DFT (LDA) run on Ag4ClI3 (space group #156), +2% uniaxial deformation along [11-20] finished: volume = 28.0 Å³ per atom
DFT-PBEsol run on In3SbS3 (space group R3c) finished: formation energy = -0.36 eV per atom
hybrid DFT (HSE06) run on AlGa2PAs2 (space group #156) finished: calculated band gap = 1.93 eV
DFT (r2SCAN) run on C16 FeZr2, +1% uniaxial deformation along [100] finished: lattice constant c = 5.742 Å, density = 7.092 g/cm³, mean distance to the nearest neighbour = 2.687 Å, shortest distance from Zr to its first shell of neighbours = 2.687 Å, longest distance from Zr to its first shell of neighbours = 2.713 Å, mean transverse strain = -0.409 % [expt.: unstrained FeZr2 (Al2Cu type, I4/mcm): a = 6.385, c = 5.596 Å]
DFT-PBEsol run on TeMoO6 (space group #127) (remark: doubtful: the gap is so narrow that the bands may be inverted) finished: hole mass (harmonic mean over directions) = 1.645 m_e
WC run on lanthanum oxide (space group #191), starting from the P321 structure finished: calculated band gap = 1.45 eV [expt.: La2O3 (P-3m1): band gap = 6.0 eV (indirect, approximate)]
DFT (r2SCAN) run on delafossite copper tantalum nitride (space group #166), -1.6% (10-10) biaxial strain finished: volume = 12.1 Å³ per atom [expt.: unstrained CuTaN2 (R-3m): volume = 12.38 Å³/atom (293 K, diffraction)]
EAM (force field) run on Al3Ag2 (space group #164), ε = -4.5% along [0001], all other strain components zero finished: energy relative to the unstrained cell = 16.17 meV/atom, uniaxial stress, positive in tension = -6.333 GPa
hybrid DFT (HSE06) run on calcium oxide, isolated sheet finished: calculated band gap = 3.58 eV
MACE-MPA-0 (machine-learned potential) run on TiMoAl4 (space group Amm2) finished: shear modulus (Hill average) = 59.75 GPa, Young's modulus (Hill average) = 157.0 GPa, Poisson's ratio (Hill average) = 0.314, longitudinal speed of sound in a polycrystal = 6.974 km/s, transverse speed of sound in a polycrystal = 3.633 km/s, elastic Debye temperature = 486.6 K
PBE+D3(BJ) run on CuAlCl2Br2 (space group Cm), on the lattice of CuGaCl2Br2 finished: mean distance from the Al site to its 6 nearest neighbours = 2.450 Å
PET-MAD-S 1.6 (machine-learned potential) run on Cd2Hf3Ca3C2 (space group #115) finished: lowest optical phonon at the zone centre (negative if imaginary) = -75.90 cm⁻¹
PBE+D3(BJ) run on InB7N6P2 (space group #8), external pressure of 1.5 GPa finished: density of states within about 0.4 eV of the Fermi level = 0.102 states/eV per atom
DFT-PBEsol run on ZrHfSe4 (space group #115) finished: volume = 23.1 Å³ per atom
GW (G0W0@PBE) run on Ge4SSeTe2 (space group #6), -0.8% (001) biaxial strain finished: calculated smallest direct gap = 0.928 eV
DFT-PBE run on TaSi4Ge5 (space group #8) finished: volume = 23.0 Å³ per atom
DFT (r2SCAN) run on Ru6MoNb (space group #123), +3% (001) biaxial strain finished: lattice constant a = 3.969 Å, lattice constant c = 7.458 Å, density = 11.24 g/cm³, mean distance to the nearest neighbour = 2.707 Å, shortest distance from Ru to its first shell of neighbours = 2.691 Å, longest distance from Ru to its first shell of neighbours = 2.806 Å
PET-OMAD-S (machine-learned potential) run on Al3AsSb2 (space group #44) finished: volume = 26.9 Å³ per atom
PET-OMat-S (machine-learned potential) run on hexagonal tungsten carbide, -0.5% (0001) biaxial strain (remark: without LO-TO splitting) finished: highest zone-center phonon frequency = 619 cm⁻¹
DFT-PBEsol run on HfZrO4 (space group P-4m2), +0.5% biaxial strain in the (001) plane finished: energy relative to the unstrained cell = 0.868 meV/atom, mean in-plane stress, positive in tension = 2.920 GPa
DFT-PBE run on K2Li2GeSe4 (space group Fddd) finished: volume = 27.5 Å³ per atom
DFT (r2SCAN) run on cesium manganese iodide (space group #194) finished: volume = 41.3 Å³ per atom [expt.: volume = 40.42 Å³/atom (diffraction)]
RPBE run on WMoS4, isolated sheet finished: ionization potential = 5.71 eV
DFT-PBE run on ZnNiMg (space group #74), -0.75% uniaxial deformation along [100] finished: density of states within about 0.2 eV of the Fermi level = 0.435 states/eV per atom